formula, symmetry, case, method, remark, result, experiment
Na3MoO3F3, "R3, no. 146", -, r²SCAN, -, average volume per atom 13.1 Å³/atom, volume = 13.31 Å³/atom (diffraction)
Li2CaPb, "Fm-3m, no. 225", -, r²SCAN, -, average volume per atom 21.4 Å³/atom, -
Li2Mn3O7, "C2/m, no. 12", -, r2SCAN+U, -, total magnetic moment per atom 0.00 μ_B/atom, -
Mg3Pd4Pt2Cu3, "Pmmm, no. 47", spin-paired calculation, r²SCAN, -, modulus of rigidity (G) 51 GPa; Young modulus 137 GPa, -
wurtz-stannite AgCd2GaS4, -, -, HSE06, -, computed min. direct gap 2.22 eV, band gap = 2.15 eV (300 K)
KAgF2, I41/amd, -, HSE06, -, formation enthalpy -1.93 eV per atom, -
KNi2Ge2, "I4/mmm, no. 139", -, r2SCAN+rVV10, -, mass per unit volume 5.11 g/cm³; formation energy with respect to competing phases 126 meV atom⁻¹; E_coh per atom 3.93 eV per atom; density of states at the Fermi level 0.53 per eV per atom, -
LuMn2Te5, P4/nmm, -, r²SCAN, -, average volume per atom 31.1 Å³/atom, -
SrRh2Bi2, "I4/mmm, no. 139", -, r2SCAN+rVV10, -, average volume per atom 24.7 Å³/atom, -
La2Ni2I, C2/m, -, r²SCAN, -, mass per unit volume 6.55 g/cm³; formation energy with respect to competing phases -68 meV atom⁻¹; E_coh per atom 4.47 eV per atom; density of states at the Fermi level 0.53 per eV per atom, -
Ru2ZrSb, "I4/mmm, no. 139", -, r²SCAN, -, total magnetic moment per atom 0.25 μ_B/atom, -
K2PdTe2, Cmc21, -, r²SCAN, -, average volume per atom 33.8 Å³/atom, -
Lu2CrF8, "Cmmm, no. 65", -, r2SCAN+U, -, total magnetic moment per atom 0.00 μ_B/atom, -
NdZr2Mn6Si6, "I4/mmm, no. 139", -, r²SCAN, 4f moments left out; the magnetic order is undecided, maximum on-site magnetic moment 2.30 μ_B; saturation magnetization 0.22 T; Fermi-level spin polarization magnitude 0.0 %; energy of the lowest non-ferromagnetic order relative to the ferromagnetic state -5 meV per magnetic atom, -
Mg3BN3, "P-6m2, no. 187", -, HSE06, -, computed min. direct gap 2.63 eV; mass per unit volume 2.41 g/cm³; formation energy with respect to competing phases 40 meV atom⁻¹, "Mg3BN3 (tetragonal, high-pressure phase): density = 2.75 g/cm³"
elpasolite Cs2NaYF6, "Fm-3m, no. 225", -, PBE0, -, total magnetic moment per atom 0.00 μ_B/atom, -